How well do first-principles methods describe C6H20Cl2N2O10 (C2/c)?

Volume. Calculations give 8.531 Å³/atom with PET-OMat-S+D3(BJ) (machine-learned potential) and 8.425 Å³/atom with rVV10. Measurements give 8.63 Å³/atom (150 K, diffraction).